Calculated properties

## Cu$_{2}$GeS$_{3}$ (Cm, #8), ordered, space group Imm2
HSE06 hybrid DFT results
theoretical band gap: 0.69 eV
measured: Cu2GeS3 (Cc): band gap = 1.59 eV (exciton photoluminescence)

## PbCd3S4 (Pm), +2.25% biaxial strain in the (001) plane
r2SCAN meta-GGA results
theoretical band gap: 1.31 eV

## Ag$_{2}$TlNbO$_{4}$ (I$\bar{4}$2m, #121)
evGW@r2SCAN results
theoretical band gap: 3.81 eV

## Hf2Ti2In2AlGa (Pmm2)
r2SCAN+SOC results
theoretical band gap: 0.00 eV

## ZnGa$_{2}$Se$_{4}$ (Fd$\bar{3}$m, #227), -1.5% axial strain in the [110] direction
r2SCAN meta-GGA results
theoretical band gap: 0.87 eV
measured: unstrained ZnGa2Se4 (phase not stated): band gap = 2.2 eV (298 K, approximate; structure uncertain)

## FePt$_{4}$Pd$_{4}$ (I4/mmm, #139), constrained to the FePt$_{4}$Ni$_{4}$ lattice
PBEsol+DMFT results
theoretical band gap: 0.00 eV

## Na$_{2}$SnF$_{6}$ (P$\bar{3}$1m, #162)
HSE06 hybrid DFT results
theoretical band gap: 7.53 eV

## Sn$_{4}$PtS$_{10}$ (C2/m, #12)
mTASK results
theoretical band gap: 2.24 eV